DFT results

zinc-blende BP (F-43m), -4.5% biaxial strain in the (111) plane, other dimensions held by GW (G0W0 from PBEsol) -> calculated Eg^dir 3.614 eV [expt.: BP (F-43m): smallest direct gap 4.25 eV (film, photo- and electroreflectance)]
sodium magnesium arsenide NaMgAs (P4/nmm, no. 129) by DFT-LDA -> calculated Eg^dir 1.086 eV
magnesium zinc oxide MgZnO2 (P3m1, no. 156), +1.5% (0001) biaxial strain by GW (G0W0 from PBE) -> calculated Eg^dir 3.534 eV [expt.: MgZnO2 (alloy, P63mc): band gap 4.5 eV (film)]
InAl2P3 (Imm2) by PBEsol+D3(BJ) -> calculated Eg^dir 1.506 eV
1T-tin(IV) sulfide by GW (G0W0 from PBE) -> calculated Eg^dir 2.601 eV [expt.: smallest direct gap 2.88 eV (optical measurement)]
zinc-blende beryllium selenide, -1.2% [110] uniaxial strain by GW (G0W0 from PBE) -> calculated Eg^dir 5.791 eV [expt.: unstrained BeSe (zincblende, F-43m): smallest direct gap 5.5 eV (direct gap at zone centre)]
γ-dimagnesium silicate, +0.8% (001) biaxial strain by HSE06@PBE -> calculated Eg^dir 6.824 eV [expt.: unstrained Mg2SiO4 (forsterite, Pnma): optical gap 7.5 eV (single crystal, onset of absorption, possibly excitonic, band gap may be higher, optical transmission)]
aluminium nitride (AlN), +3% [1-100] uniaxial strain by GW (G0W0 from PBEsol) -> calculated Eg^dir 5.691 eV [expt.: unstrained AlN (wurtzite, P63mc): band gap 6.02 eV (298 K)]